First-principles data

[GGA-PBE] HfO2 (P42/nmc), (100) surface, 5.4 Å film: surface energy = 1.72 J/m²
[PBE+D3(BJ)] Pt3Se4Te2 (P3m1, No. 156), nanosheet, 2 layers thick: mean distance to the nearest neighbour = 2.580 Å, height between the outermost atoms = 27.17 Å, mean spacing of the layers = 14.65 Å
[GGA-PBEsol] HfGeO4 (Cmmm), (100) surface, 13.0 Å film: surface energy = 1.01 J/m²
[HSE06@PBE] SrHBr (P4/nmm, No. 129): calculated band gap = 4.91 eV
[DFT-LDA] MoSSe (P-6m2, No. 187): calculated widest gap near the Fermi level = 0.647 eV, calculated gap between filled and empty levels = 0.647 eV [experiment: MoSSe (Janus 1H monolayer, P3m1): optical gap = 1.75 eV (monolayer, 77 K, photoluminescence)]
[r²SCAN] orthorhombic CaH2, scandium replacing calcium, 1 out of 8 (remark: doubtful: the moment doesn't fit the electron count, so bands are partly filled on this k-mesh): net spin moment of the cell = 0.719 μB, largest spin moment on one atom = 0.232 μB
[DFT-LDA] α-quartz SiO2 (P3121), neutral O vacancy, 27-atom cell, O-rich (remark: doubtful: it includes the strain energy of another functional's geometry): formation energy = 5.73 eV
[GGA-PBEsol] PbSn intermetallic (R-3m, No. 166) (remark: doubtful: the k-mesh, or the interpolation on it, may be too coarse): density of states within about 0.4 eV of the Fermi level = 0.703 states/eV per atom
[DFT-LDA] H2FeSO5 (C2/c, No. 15), neutral oxygen-site vacancy (3-fold site), 36-atom simulation cell: net spin moment of the cell = 16 μB, largest spin moment on one atom = 3.604 μB
[SevenNet-0+D3(BJ) (machine-learned potential)] HfGeZrTiO8 (I-4, No. 82): elastic Debye temperature = 434.6 K
[PET-OMAD-S (machine-learned potential)] Cd4Se3S (Pm-3m, No. 221), neutral selenium-site vacancy, 32-atom supercell, elemental reference states: formation energy = 1.85 eV
[r²SCAN] TaVO5 (P21/m), N substituting for O (site 2 of 5), 10% N (remark: doubtful): largest spin moment on one atom = 0.507 μB
[DFT-LDA] WC-type NbN (P-6m2), (11-20) surface, 11.8 Å film: calculated band gap = 0.00 eV [experiment: bulk NbN (Fm-3m): band gap = 0 eV (a metal, no gap)]
[MACE-MPA-0+D3(BJ) (machine-learned potential)] Sn2SSe3 (Pm, No. 6), nanosheet, 2 layers thick: cleavage energy = 0.38 J/m²
[GGA-PBEsol] sodium zinc cadmium sulfide Na4ZnCdS4 (I222, No. 23), (001) facet, 10.9 Å thick layer: calculated smallest direct gap = 2.177 eV
[GGA-PBE] scandium indium aluminum nitride Sc6InAlN8 (Pmmm, No. 47), neutral scandium-site vacancy (site 3 of 3), 32-atom simulation cell (remark: doubtful): net spin moment of the cell = 0.910 μB
[BLYP] rock salt ZrN (Fm-3m, No. 225), (001) facet, 11.4 Å thick layer (remark: doubtful: it includes the strain energy of another functional's geometry): surface energy = 1.01 J/m²
[r²SCAN] NaSb (P21/c), (001) surface, 16.4 Å film: electron affinity = 2.52 eV
[PBE0@PBE] Cd3HgZn2S6 (Cm): calculated widest gap near the Fermi level = 2.733 eV, calculated gap between filled and empty levels = 2.733 eV
[r2SCAN+rVV10] manganese nickel oxide Mn2NiO3 (P-3m1, No. 164), neutral manganese-site vacancy, 48-atom simulation cell: net spin moment of the cell = 5 μB, largest spin moment on one atom = 4.112 μB
[GGA-PBEsol] Sc2InN3 (P-3m1), (10-10) surface, 5.6 Å film (remark: doubtful: it includes the strain energy of another functional's geometry): surface energy = 2.82 J/m²
[r2SCAN+D3(BJ)] indium gallium aluminum phosphide In2Ga3AlP6 (P3m1, No. 156), neutral gallium-site vacancy (site 2 of 3), 36-atom simulation cell (remark: doubtful: the moment doesn't fit the electron count, so bands are partly filled on this k-mesh): calculated widest gap near the Fermi level = 0.899 eV, calculated gap between filled and empty levels = 0.000 eV
[GGA-PBEsol] TaNb3 (Fm-3m): bulk modulus = 188 GPa
[GGA-PBEsol] Ge (Cmcm, No. 63), (001) facet, 19.8 Å slab, dangling bonds saturated with H: electron affinity = 3.98 eV
[GGA-PBEsol] Ta3W3B2P2 (Amm2, No. 38): density = 14.85 g/cm³, mean distance to the nearest neighbour = 2.322 Å, lattice constant a = 3.244 Å, lattice constant b = 9.445 Å, lattice constant c = 8.601 Å, mean distance from Ta to its 4 nearest neighbours = 2.423 Å
[GGA-PBEsol] NiAuSn6Bi2 intermetallic (C2, No. 5), indium replacing tin (site 1 of 3), with 16.7% indium: lattice constant a = 6.496 Å, lattice constant b = 11.67 Å, lattice constant c = 6.464 Å, mean distance from the doped site to its 7 nearest neighbours = 3.038 Å, change in volume per atom = -0.555 %
[PBE+D3(BJ)] bismuth indium selenide BiInSe3 (R3m, No. 160), nanosheet, 2 layers thick (remark: doubtful): electron affinity = 4.48 eV
[MACE-MPA-0 (machine-learned potential)] magnesium zinc cadmium oxide Mg2ZnCd3O6 (Cm, No. 8): formation energy = -1.74 eV per atom
[HSE06@PBE] calcite-type InBO3 (R-3c, No. 167), nitrogen replacing oxygen, with 4.17% nitrogen: calculated widest gap near the Fermi level = 3.112 eV, calculated gap between filled and empty levels = 3.112 eV, net spin moment of the cell = 1 μB, largest spin moment on one atom = 0.293 μB [experiment: undoped InBO3 (calcite type, R-3c): band gap = 5.3 eV (powder)]
[SevenNet-l3i5 (machine-learned potential)] Si3C2Ge (I-4m2) (remark: doubtful: it relaxed to a cell whose proportions differ from the given one's by over 8%): shear modulus (Hill average) = 47.59 GPa, Young's modulus (Hill average) = 127.0 GPa, elastic constant C11 = 203.7 GPa, elastic constant C12 = 45.06 GPa, elastic constant C13 = 116.8 GPa, elastic constant C33 = 217.3 GPa
[DFT-LDA] Co3Pd intermetallic (Pmm2, No. 25), copper replacing cobalt (site 3 of 3), with 16.7% copper: density of states within about 0.4 eV of the Fermi level = 1.048 states/eV per atom, spin polarisation near the Fermi level = -59.38 %, net spin moment of the cell = 8.724 μB, largest spin moment on one atom = 1.701 μB
[r²SCAN] PdSe2 (Pa-3), Sb substituting for Se, 6.25% Sb: density of states within about 0.4 eV of the Fermi level = 0.529 states/eV per atom